First-principles data

MgZnO$_{2}$ (space group R3m), at 2 GPa; PBEsol; theoretical direct band gap 1.635 eV [measured: MgZnO2 (alloy, P63mc): band gap 4.5 eV (film)]
GaAlP$_{2}$ (space group P3m1); PBE; V/N 21 A^3/atom
MgPbAl$_{4}$O$_{8}$ (space group F$\bar{4}$3m); PBEsol; electron band mass 1.79 m_e
TlAlF$_{4}$ (space group P4/mmm), -1.5% uniaxial strain along [001]; RPBE; V/N 15 A^3/atom [measured: unstrained TlAlF4 (P4/mmm): volume 13.87 Å³/atom (diffraction)]
Mg$_{3}$As$_{2}$ (space group Pn$\bar{3}$m); PBE+D3; heat of formation -0.5 eV per atom [measured: Mg3As2 (phase not stated): formation enthalpy -371.5 kJ/mol, or -0.7701 eV/atom (298 K)]
PtOS (space group P3m1); LAK (remark: doubtful: it includes the strain energy of another functional's geometry); heat of formation -0.5 eV per atom
TaNb$_{5}$As$_{3}$P$_{3}$ (space group Cm); PET-OMat-S (machine-learned potential); bulk modulus K 176 GPa
Ge4Si (space group C2/m), -0.8% biaxial strain in the (100) plane; GFN1-xTB (tight binding); strain energy 1.320 meV atom⁻¹; mean in-plane stress σ$_{∥}$ (positive = tensile) -1.113 GPa
Co$_{3}$PtSi$_{8}$ (space group C2/m); PBEsol; V/N 13 A^3/atom
ScMn$_{2}$ Laves phase; r2SCAN (remark: doubtful: it includes the strain energy of another functional's geometry); heat of formation 0.2 eV per atom
rhombohedral Sb (space group R-3m); PBE; V/N 32 A^3/atom [measured: volume 29.96 Å³/atom (4 K, diffraction)]
Pb$_{3}$W$_{2}$O$_{9}$ (space group R$\bar{3}$c), on the lattice of Ba3W2O9; LDA; theoretical direct band gap 2.999 eV
Cs$_{2}$NaLaCl$_{6}$ (space group P4/mmm), P4/mmm order with 33% unlike pairs; r2SCAN; V/N 35 A^3/atom
W$_{2}$MoO$_{9}$ (space group P$\bar{3}$m1); PBE; V/N 14 A^3/atom
Hf4VN3 (space group P63/mmc); PET-OMat-S (machine-learned potential); lowest optical phonon frequency at Γ (imaginary shown as negative) 24.82 cm^-1
trigonal K$_{3}$NaCr$_{2}$O$_{8}$, +3% uniaxial strain along [0001]; PBEsol; strain energy 2.376 meV atom⁻¹; longitudinal stress in uniaxial tension (+) or compression (−) 1.701 GPa